Measurements on undoped LiO (P63/mmc) find an optical gap of 3.0 eV (powder, 295 K, UV/Vis diffuse reflectance). DFT (LDA) predicts that Ge substituting for O in hexagonal LiO (P63/mmc) (1 in 16) has a computed widest gap near the Fermi level of 2.550 eV and a computed gap between filled and empty levels of 0.000 eV.